Computed values

Crystal	Symmetry	Case	Theory	Remark	Result	observed
YPdGa6	P4/mmm, tetragonal	-	r²SCAN	-	calculated band gap 0.0 eV	-
TiRuFeGe	F-43m, cubic	+3% strain along [001], no Poisson relaxation	HSE	-	mean distance to the nearest neighbour 2.577 Å; shortest distance from Ge to its first shell of neighbours 2.577 Å; longest distance from Ge to its first shell of neighbours 2.577 Å	-
CdMgZnSSe2	Cc, monoclinic	+0.75% [010] uniaxial strain	GGA-PBEsol	-	lowest optical phonon at the zone centre (negative if imaginary) 45.83 cm⁻¹; mean electronic relative permittivity 6.067; long-wavelength refractive index (mean over directions) 2.463	-
InGa5As3Sb3	P3m1, trigonal	+1.6% equibiaxial strain in (0001)	N12	without LO-TO splitting	highest zone-center phonon 254 cm-1	-
w-boron nitride	P63mc, hexagonal	-1.5% [11-20] uniaxial strain	GGA-PBEsol	-	volume 6 Å³/atom	unstrained BN (F-43m): volume 5.91 Å³/atom (diffraction)
ZrTa2NbB4	Pmm2, orthorhombic	-	PET-MAD-S 1.6 (machine-learned potential)	-	formation energy -0.9 eV/atom	-
Sc6YBiO12	R-3	-	HSE	-	density 4.873 g/cm³; mean distance to the nearest neighbour 2.074 Å; lattice constant a 9.059 Å; lattice constant c 10.93 Å; mean distance from the Bi site to its 6 nearest neighbours 2.281 Å	-
ZrTi3S8	R-3m	at 6 GPa	LDA	-	volume 17 Å³/atom	-
Cd3Zn3S2Se4	P3m1, trigonal	-	r²SCAN	-	volume 25 Å³/atom	-
BaLaNO	R3m	+0.5% biaxial strain in the (10-10) plane	MACE-MPA-0 (machine-learned potential)	-	lowest optical phonon at the zone centre (negative if imaginary) 48.55 cm⁻¹	-
V3Cu5	Amm2	-	PET-OMat-S (machine-learned potential)	-	lowest optical phonon at the zone centre (negative if imaginary) -40.31 cm⁻¹	-
In4GaP3Sb2	R3m	+1.6% biaxial strain in the (11-20) plane, other dimensions held	r²SCAN	-	lowest optical phonon at the zone centre (negative if imaginary) 30.03 cm⁻¹	-
CsCaAt3	P63/mmc, hexagonal	-	PET-MAD-S 1.6 (machine-learned potential)	-	lowest optical phonon at the zone centre (negative if imaginary) 24.02 cm⁻¹	-
Rb4KH5	R-3m, rhombohedral	-	r2SCAN+D3(BJ)-ATM	-	static dielectric constant 7	-
zinc-blende cadmium oxide	-	-	revTPSS	-	volume 17 Å³/atom	CdO (Fm-3m): volume 12.94 Å³/atom (diffraction)
CaNiCN	P4/nmm	-	vdW-DF3-opt2	-	calculated band gap 0.0 eV	-